First-principles data

Compound & Space group & Functional & Remark & Result & measured \\
\hline
CuSbTeSe & Cmc21 & HSE06 & - & calculated direct gap Eg^dir 0.78 eV; calculated band gap with SOC 0.58 eV; D_calc 5.71 g/cm3; formation energy ΔEcp relative to the most competing phases 36 meV per atom & - \\
zircon-type ZrSiO4 & - & PBE0 & - & calculated direct gap Eg^dir 7.56 eV; calculated band gap with SOC 7.27 eV; D_calc 4.66 g/cm3; formation energy ΔEcp relative to the most competing phases -22 meV per atom & band gap 6.5 eV (body-centred tetragonal, approximate experimental value), density 4.7 g/cm³ (zircon, mineral) \\
Pt3PdK2S6 & R-3m & optB86b-vdW & - & calculated direct gap Eg^dir 0.56 eV & - \\
CaGa2O4 & P2/m & HSE06 & - & calculated direct gap Eg^dir 5.26 eV; calculated band gap with SOC 4.93 eV & - \\
Na3P & Pmmn & r²SCAN & - & calculated direct gap Eg^dir 1.10 eV & - \\
Sr2AlVO6 & Fm-3m & HSE06 & - & calculated direct gap Eg^dir 2.69 eV; calculated band gap with SOC 2.58 eV & - \\
rutile tin(IV) oxide & - & HSE06 & - & calculated direct gap Eg^dir 2.93 eV; D_calc 6.94 g/cm3; formation energy ΔEcp relative to the most competing phases -458 meV per atom & band gap 3.8 eV (rutile, powder, UV-vis-NIR diffuse reflectance), density 7 g/cm³ (288 to 298 K) \\
Ti4CaO8 & P-1 & r²SCAN+U & - & calculated direct gap Eg^dir 0.95 eV & - \\
SnBi2AgTlSe5 & R3m & HSE06 & - & calculated direct gap Eg^dir 0.34 eV & - \\
Zn2HgSb3 & P21/c & HSE06 & - & calculated direct gap Eg^dir 0.59 eV & - \\
Ga3La2KGe5As4O2 & P21/m & HSE06 & - & calculated direct gap Eg^dir 0.70 eV; D_calc 5.23 g/cm3; formation energy ΔEcp relative to the most competing phases 1 meV per atom & - \\
Nb3TeBr4Cl3 & P3m1 & r²SCAN+rVV10 & - & calculated direct gap Eg^dir 0.92 eV & - \\
lutetium disilicate & C2/m & HSE06 & - & calculated direct gap Eg^dir 6.51 eV; calculated band gap with SOC 6.51 eV; D_calc 6.20 g/cm3; formation energy ΔEcp relative to the most competing phases -19 meV per atom & optical gap 7.15 eV (10 K, exciton peak in synchrotron VUV luminescence excitation), density 6.23 g/cm³ (thortveitite type, monoclinic) \\
SnGa2ZnCs4Te8 & Cc & HSE06 & - & calculated direct gap Eg^dir 1.45 eV; calculated band gap with SOC 1.33 eV & - \\
Au2InGaTe4 & I222 & HSE06 & - & calculated direct gap Eg^dir 1.19 eV & - \\
MgV2O4 & I41/amd & r²SCAN & - & calculated direct gap Eg^dir 0.75 eV & - \\
Ga2MgTe4 & I-4 & HSE06 & - & calculated direct gap Eg^dir 2.44 eV & - \\
NbAg2SbO6 & R-3 & r²SCAN & - & calculated direct gap Eg^dir 2.31 eV & - \\
Bi3YSr3 & P213 & HSE06 & - & calculated direct gap Eg^dir 1.15 eV & - \\
AcSeS & Pnma & r²SCAN & - & calculated direct gap Eg^dir 1.59 eV & - \\
ZnNa4P2 & R-3m & HSE06 & - & calculated direct gap Eg^dir 1.76 eV & - \\
Tl2BaHfTe4 & I-42m & HSEsol & - & calculated direct gap Eg^dir 1.73 eV; calculated band gap with SOC 1.53 eV; D_calc 7.24 g/cm3; formation energy ΔEcp relative to the most competing phases 96 meV per atom & - \\
defect chalcopyrite cadmium aluminum sulfide & I-4 & HSE06 & - & calculated direct gap Eg^dir 4.07 eV & band gap 4.2 eV (tetragonal, approximate) \\
AlFePrNaO6 & P21/m & r²SCANh & 4f levels left out & calculated direct gap Eg^dir 1.67 eV & - \\